Formula & Symmetry & experiment & Theory & Volume [Å³/atom] \\
\hline
Mo2 O6 Ta1 & P4$_2$nm & - & r2SCAN+U & 12 \\
C2 Co1 K2 O6 & P-1 & - & r2SCAN+rVV10 & 12 \\
lithium magnesium nitride (LiMgN) & Pnma & - & r2SCANh & 10 \\
LiFe2OF5 & I41md & - & r2SCAN+U & 11 \\
sodium carbide (Na$_2$C$_2$) & Cmce & Na2C2 (I41/acd): volume = 18.12 Å³/atom (diffraction) & DFT (r2SCAN) & 18 \\
Co1 Cs3 Cu1 O4 & P-1 & - & DFT (r2SCAN) & 24 \\
I2 S2 V1 & P-1 & - & r2SCAN+rVV10 & 28 \\
cerussite (lead carbonate) & - & volume = 13.54 Å³/atom (diffraction) & DFT-PBE & 14 \\
Li4Fe3MoO8 & R-3m & - & r2SCAN+U & 9 \\
GePOBr7 & R3 & - & r2SCAN+D4 & 34 \\
Cl9 H3 Sb4 & Pm & - & r2SCAN+D4 & 26 \\
Ge3 La2 Li2 & Cmcm & volume = 21.55 Å³/atom (200 K, diffraction) & DFT (r2SCAN) & 22 \\